DFT results

Crystal	Space group	System	Theory	Remark	Result	measured
B1 zinc(II) oxide	-	+1.5% shear strain between [110] and [001]	GGA-PBE	-	frequency of the lowest Γ-point optical mode (negative values denote imaginary frequencies) 207.6 cm^-1; average high-frequency dielectric constant 5.537; polarization-averaged long-wavelength refractive index 2.353	unstrained ZnO (phase not stated): refractive index 2.01 (at 589 nm, hexagonal); unstrained ZnO (wurtzite, P63mc): electronic permittivity 3.75
cubic CsSnBr3	Pm-3m	-1% uniaxial strain along [110]	GLLB-SC	-	average electron effective mass 0.19 mₑ	-
rhombohedral Al2PAs	R3m	-0.5% uniaxial strain along [1-100]	GW (G0W0 from PBE)	-	theoretical E_g^dir 2.944 eV	-
alpha-quartz germanium oxide	-	-	GGA-PBE	-	frequency of the lowest Γ-point optical mode (negative values denote imaginary frequencies) 110.4 cm^-1; average high-frequency dielectric constant 3.125; polarization-averaged long-wavelength refractive index 1.768; extraordinary minus ordinary refractive index 0.031	refractive index 1.735 (quartz), size of the birefringence 0.04 (hexagonal); GeO2 (P42/mnm): electronic permittivity 4.4 (along c)
monoclinic Sn2SiGeS4Se4	C2	-	r²SCAN	-	enthalpy of formation -0.46 eV/atom	-
trigonal CoPt2Ni	P3m1	-3% biaxial strain in the (0001) plane	EAM (force field)	-	mean atomic volume 12.6 Å³ per atom	-
MgZnGaAl3O8	R3m	-	GGA-PBEsol	-	enthalpy of formation -2.70 eV/atom	-
Ge2SnSiN4	I-4	-	PET-OMAD-S (machine-learned potential)	without LO-TO splitting	highest optical phonon frequency at Γ 765 cm^-1	-
rhombohedral Al2PSb	R3m	-1.6% biaxial strain in the (0001) plane	GGA-PBEsol	-	strain perpendicular to the (0001) plane 0.871 %	-
monoclinic Sn8S3Se3Te2	Pm	-	r²SCAN	-	theoretical band-gap energy 0.55 eV	-
Ba2ZrSnO6	P4/mmm	-	GGA-PBEsol	-	lattice parameter along the a axis 4.166 angstrom; lattice constant c 8.260 angstrom; theoretical density 6.726 g cm⁻³; average nearest-neighbour interatomic distance 2.238 angstrom; shortest Zr nearest-neighbour distance 2.083 angstrom; longest Zr bond length in the first coordination shell 2.083 angstrom	-
Fe2Co3Pt3	P-4m2	-1.2% uniaxial strain along [001]	EAM (force field)	-	mean atomic volume 12.3 Å³ per atom	-
monoclinic ZrNiGe2Si2	C2	-	PET-OMat-S (machine-learned potential)	-	mean atomic volume 15.9 Å³ per atom	-
orthorhombic ZrFe6Ga6	Immm	-	GGA-PBE	-	max. atomic spin moment m_s 1.930 Bohr magnetons	-
orthorhombic YAl2GaN4	Cmmm	+4.5% biaxial strain in the (010) plane	RPBE	-	average electron effective mass 0.18 mₑ	-
HgPbSSe	P3m1	-	TPSS	-	hole conductivity effective mass (directional harmonic mean) 0.741 mₑ	-